First-principles data

* GaPO2Se2 (P1): GGA-PBEsol cell volume per atom 20.8 Å^3/atom
* Ru-Al-Ni compound Ru3AlNi2 (P3m1): HSE cell volume per atom 12.5 Å^3/atom
* vanadium tantalum germanide (VTaGe4) (P-1): PET-MAD-S 1.6 (machine-learned potential) cell volume per atom 15.2 Å^3/atom
* rocksalt ScN, +4.5% uniaxial strain along [111]: PET-MAD-S 1.6 (machine-learned potential) cell volume per atom 11.6 Å^3/atom; vs expt.: unstrained ScN (Fm-3m): volume 10.94 Å³/atom (diffraction)
* Sc-Hf-Zr-Co compound Sc4HfZrCo6 (I4/mmm): GGA-PBEsol cell volume per atom 14.9 Å^3/atom
* lanthanum copper phosphide (LaCuP) (P63/mmc): SevenNet-0 (machine-learned potential) cell volume per atom 20.3 Å^3/atom
* lithium indium gallium selenide (Li2InGaSe4) (I-4): rev-vdW-DF2 cell volume per atom 25.0 Å^3/atom
* Zn2Cd3SeTe4 (I-4m2): CAM-B3LYP cell volume per atom 31.4 Å^3/atom
* Ba2H3Br (P-3m1): PET-MAD-S 1.6 (machine-learned potential) cell volume per atom 21.7 Å^3/atom; vs expt.: volume 21.56 Å³/atom (diffraction)
* Sc2O2ClI (P4mm): GGA-PBEsol cell volume per atom 18.6 Å^3/atom
* Al2Ga2N3As (P3m1), at 5 GPa: LDA cell volume per atom 12.5 Å^3/atom
* Ru2CO (R3m): revTPSS cell volume per atom 10.5 Å^3/atom
* rubidium copper hafnium sulfide (Rb2Cu2HfS4) (C222): HSE cell volume per atom 25.0 Å^3/atom
* Ru-Ti compound RuTi2 (I4/mmm): r²SCAN cell volume per atom 15.2 Å^3/atom
* SiTe2 (I-42d), -1.6% uniaxial strain along [001]: LDA (remark: doubtful: it relaxed to a cell whose proportions differ from the given one's by over 8%) cell volume per atom 30.6 Å^3/atom
* Ba-Pt-Zn compound BaPtZn2 (R-3m): GGA-PBEsol cell volume per atom 23.1 Å^3/atom
* Mg-Pd-Ga compound MgPd2Ga (P4/mmm): LDA cell volume per atom 14.5 Å^3/atom
* PbSi5C6 (P-4m2): LDA cell volume per atom 11.2 Å^3/atom
* zinc-blende InSb (F-43m): PET-OMAD-S+D3(BJ) (machine-learned potential) cell volume per atom 33.3 Å^3/atom; vs expt.: volume 33.85 Å³/atom (diffraction)
* In7N3As3Sb (Imm2), -2.4% uniaxial strain along [001]: HSE cell volume per atom 22.7 Å^3/atom
* GaIn4P4As (I-4m2), at 1 GPa: r²SCAN cell volume per atom 24.8 Å^3/atom
* Ga5InP3Sb3 (P3m1), at 1 GPa: GGA-PBEsol cell volume per atom 24.7 Å^3/atom
* GaAlBP3 (Imm2): GGA-PBEsol cell volume per atom 17.1 Å^3/atom
* calcium bismuth iodide (Ca2BiI) (R-3m): r²SCAN cell volume per atom 35.9 Å^3/atom
* ScMoSnN (P-3m1): HSE cell volume per atom 15.6 Å^3/atom
* In2CuPSe2 (I-4m2): r²SCAN cell volume per atom 25.0 Å^3/atom
* Mn3ZnO4 (P-43m): GGA-PBEsol (remark: not the ground state) cell volume per atom 12.8 Å^3/atom
* Hf4N4SO (Cmmm): SevenNet-l3i5 (machine-learned potential) cell volume per atom 18.8 Å^3/atom
* 2H-AlCuO2 (P63/mmc): optB88-vdW cell volume per atom 10.2 Å^3/atom; vs expt.: volume 9.99 Å³/atom (diffraction)
* lithium barium strontium phosphide (Li4Ba3SrP4) (C2/m): GGA-PBEsol cell volume per atom 23.9 Å^3/atom
* CGeSi3 (R3m): GGA-PBEsol cell volume per atom 16.2 Å^3/atom
* BaCa4Cd (P4/mmm): LDA cell volume per atom 36.2 Å^3/atom